cubic WLi2O4 (space group Fd-3m) by GGA-PBE -> E_form -2.25 eV/atom; vs experiment: WLi2O4 (hexagonal, R-3): formation enthalpy -1603.7 kJ/mol (298 K)
RaIr2 (space group P6/mmm) by GGA-PBE -> E_form 0.04 eV/atom
alpha-CdSO4, ion: Mn2+ by a hybrid's calculation of manganese's light (HSE06 ΔSCF on r2SCAN+U's structure, scaled to measurement) -> luminescence energy of divalent manganese 2.28 eV
C15 Rh2La by r²SCAN -> volumetric mass density 10.22 g/cm^3, ΔE vs. competing phases -105 meV per atom, cohesive energy (E_coh) 5.67 eV/atom, DOS(E_F) 0.41 per eV per atom